Simulation summary

According to DFT (PBEsol), Ca2RuO4 (Cmce) has an electronic DOS in a window of about ±0.4 eV centered on the Fermi energy of 0.413 states/eV per atom, a spin polarisation near the Fermi level of -11.81 % and a largest local spin magnetic moment μ_spin of 0.816 μB. When Ca2RuO4 (Pbca) is measured, the ordered moment is 1.3 μB (for Ru, by neutron diffraction, on a powder).
According to DFT (PBE), ordered Hf0.25Ti0.75Si0.5Ge0.5 (Pm) (at 3 GPa) has a volume per atom of 15.8 Å³ per atom.
At the DFT (PBEsol) level, Fe3NiSi (P2_13) (+1.2% biaxial strain in the (001) plane) shows a net magnetization of 1.32 μB per atom.
According to PET-OMat-S (machine-learned potential), Si6C4SnGe (P1) has a lowest zone-centre optic mode frequency (negative when imaginary) of 73.41 1/cm.
According to DFT (PBEsol), breithauptite (NiSb) (P6_3/mmc) has a volume per atom of 16.8 Å³ per atom. When it is measured, the volume is 17.28 Å³/atom (diffraction).
At the DFT (PBEsol) level, Mg2AsCl (R3m) (-1.5% biaxial strain in the (0001) plane) shows a volume per atom of 25.7 Å³ per atom.
At the DFT (r2SCAN) level, In5AlP5As (P3m1) (+2.4% uniaxial strain along [1-100]) shows a reciprocal of the direction-averaged inverse hole effective mass of 0.196 mₑ, a strain-induced change in total energy of 4.260 meV per atom and a σ (uniaxial, tension positive) of 2.267 GPa.
At the DFT (PBEsol) level, SnSi2 (I-4m2) (+1.6% biaxial strain in the (110) plane, other dimensions held) shows a lowest zone-centre optic mode frequency (negative when imaginary) of 63.99 1/cm.
According to DFT (PBE), FeCo2Sn3 (Cmmm) (remark: doubtful) has a ΔHf of 0.06 eV per atom.
According to MACE-MPA-0 (machine-learned potential), Ni3TeO6 (R3) (-2% biaxial strain in the (0001) plane) has a volume per atom of 10.5 Å³ per atom. Measurements on unstrained Ni3TeO6 (R3) find a volume of 10.34 Å³/atom (diffraction).
According to WC, Ga5AlSb6 (P3m1) (remark: doubtful: the gap is so narrow that the bands may be crossed or inverted) has a computed bandgap energy of 0.09 eV.
According to GFN1-xTB (tight binding), ordered In0.5Ga0.25Al0.25N (I-4) (+3% biaxial strain in the (001) plane) has a volume per atom of 15.0 Å³ per atom.
At the MACE-MPA-0 (machine-learned potential) level, BaAl2TiO6 (P4/mmm) shows a Hill-averaged shear modulus GH of 81.10 GPa, a Young's modulus E in the Hill approximation of 210.1 GPa, a stiffness matrix element C11 of 279.6 GPa, a stiffness matrix element C12 of 154.0 GPa, a stiffness matrix element C13 of 96.06 GPa and a stiffness matrix element C33 of 292.4 GPa.
At the DFT (PBEsol) level, ZnSiO3 (Cm) shows a CBM effective mass of 0.31 mₑ.
According to DFT (r2SCAN), a two-dimensional (2D) nanosheet of ordered W0.5Mo0.5SSe has a CBM depth below vacuum of 4.09 eV.
According to DFT (r2SCAN), Ge3S2Se (P-3m1) has a Hill-averaged shear modulus GH of 51.21 GPa, a Young's modulus E in the Hill approximation of 122.0 GPa, a stiffness matrix element C11 of 129.3 GPa, a stiffness matrix element C12 of 26.64 GPa, a stiffness matrix element C13 of 41.81 GPa and a stiffness matrix element C33 of 114.6 GPa.